{"compound": "rhombohedral RbPbF₃", "space_group": "R3c, rhombohedral", "method": "r2SCAN, static, by perturbation theory", "powder average of the second-order non-linear coefficient d at zero frequency [pm/V]": 1.22, "max. static d_eff (all polarizations parallel) [pm/V]": 2.32}
{"compound": "Sc2Be3P4", "space_group": "P63mc", "system": "temperature: 300", "method": "Boltzmann equation in PET-MAD, on a structure that the potential relaxed and DFT didn't", "off-diagonal fraction κ_OD/κ_L at 300 K (phonon Boltzmann transport, MLFF) [%]": 2, "proportion of heat-carrying phonon scattering due to 4-phonon interactions at 300 K (Peierls-Boltzmann equation, machine-learning force field) [%]": 8, "MLIP-BTE mean free path Λ_50 at 50% thermal conductivity accumulation at 300 K [nm]": 25.6}
{"compound": "orthorhombic AlRhTa₂O₈", "space_group": "Imm2, orthorhombic", "method": "a learned potential, at 300 K with vibrations, on a structure that the potential relaxed and DFT didn't", "vibrationally corrected equilibrium volume at 300 K (machine learning interatomic potential) [Å3/atom]": 10.71}
{"compound": "Tl3LaCu2Te4", "space_group": "C2/m", "method": "r2SCAN+rVV10", "computed minimum direct band gap [eV]": 0.96}
{"compound": "orthorhombic W(PO₄)N", "space_group": "Cmc2₁, orthorhombic", "method": "r2SCAN meta-GGA", "total magnetic moment per atom [μ_B/atom]": 0.00}
{"compound": "tetragonal Sr₂CuCoO₅", "space_group": "I4mm, tetragonal", "method": "r2SCAN meta-GGA", "volume per atom [Å3/atom]": 12.7}
{"compound": "orthorhombic NaPb₂SbS₄", "space_group": "Fmm2, orthorhombic", "method": "r2SCAN with spin-orbit coupling", "single-axis share of the spin texture at the conduction band minimum in r²SCAN [%]": 96, "r2SCAN spin splitting at the conduction band minimum [meV]": 88, "single-axis spin fraction at the valence band edge in r²SCAN [%]": 66, "r2SCAN spin splitting at the valence band maximum [meV]": 60, "α_R (CBM, r2SCAN) [eV Å]": 1.51}
{"compound": "Y3C2", "space_group": "P-3m1", "method": "r2SCAN+rVV10, for the best-conducting or the mean polarisation", "energy of the first plasmon for the polarisation of highest conductivity or averaged over polarisations [eV]": 12.30}
{"compound": "trigonal PbNb₂CCl₂", "space_group": "P-3m1, trigonal", "method": "r2SCAN+rVV10", "width of the hyperbolic energy window [eV]": 0.28, "CIELAB chroma": 5, "perceptual lightness L*": 75, "a*": 3, "b*": -3, "lowest plasma energy ħω_p over all polarisations [eV]": 1.34}
{"compound": "AgSCN", "space_group": "C2/c", "method": "r2SCAN meta-GGA", "volume per atom [Å3/atom]": 17.9, "measured": "volume 17.71 Å³/atom (diffraction)"}
{"compound": "Ti(SeO3)2", "space_group": "P21/c", "method": "r2SCAN meta-GGA", "ρ [g/cm^3]": 3.94, "energy above the convex hull of competing phases [meV per atom]": -55, "atomisation energy per atom [eV/atom]": 4.61}
{"compound": "TlCaF3", "space_group": "Imma", "method": "r2SCAN+rVV10", "enthalpy of formation [eV/atom]": -3.29}